Compound  Space group  Case  Theory  Remark  Result  measured
ε-Ti₂N  -  -  LDA  -  E_form -1.70 eV atom⁻¹  formation enthalpy -397.4 kJ/mol (handbook value quoted as experimental)
tetragonal WSi₂  I4/mmm, no. 139  Ta atom occupying a W lattice site (Ta_W), under -3.6% of biaxial strain in the (001) plane, 1 in 9  LDA  doubtful: it includes the strain energy of another functional's geometry  energy of substitution -0.16 eV  -